Computed values

tetragonal YOCl (-1.5% (001) biaxial strain) was studied in DFT-PBEsol, where its computed band gap equals 4.75 eV. Within DFT-HSE06, Sn2GeSi7 (space group Imm2) (+4.5% shear strain between [001] and [100]) is found to have a computed band gap of 0.50 eV. Within DFT-PBEsol, CoPdGe2 (space group P21) (-2% biaxial strain in the (001) plane) is found to have a computed band gap of 0.00 eV. Fe2Si3 (space group P-4c2) (+2.25% biaxial strain in the (001) plane) was studied in DFT-r2SCAN, where its computed band gap equals 0.22 eV. Within DFT-PBE, WTa3N4 (space group P-3m1, No. 164) (in the unit cell of WMo3N4) is found to have a computed band gap of 0.00 eV. Li2NbBiO6 (space group R-3, No. 148) was studied in LDA (VWN), where its computed band gap equals 1.45 eV. Si3GeSn2 (space group Imm2, No. 44) (under biaxial strain of +2% in the (001) plane, other dimensions fixed) was studied in DFT-r2SCAN, where its computed band gap equals 0.00 eV. defect chalcopyrite ZnGa2S4 (+1% (001) biaxial strain) was studied in DFT-r2SCAN, where its computed band gap equals 2.86 eV. Measurements on HgTe (F-43m) find a band gap of 0 eV (a semimetal, at an unstated temperature). Within DFT-HSE06, rock-salt HgTe (space group Fm-3m) (started as rocksalt) is found to have a computed band gap of 0.00 eV. Y2GeSiO7 (space group Cm, No. 8) (under uniaxial strain of +1.5% in the [001] direction, other dimensions fixed) was studied in HSE06@PBE, where its computed band gap equals 6.11 eV. Measurements on unstrained AuSn (B8_1, P63/mmc) find a band gap of 0 eV (a metal, no gap). Within MS2, yuanjiangite (AuSn) (+2% strain applied along the [1-100] axis) is found to have a computed band gap of 0.00 eV. Experiment gives LiNbO3 (R3c) an optical gap of 3.79 eV. Within DFT-r2SCAN, paraelectric LiNbO3 (space group R-3c, No. 167) is found to have a computed band gap of 2.97 eV.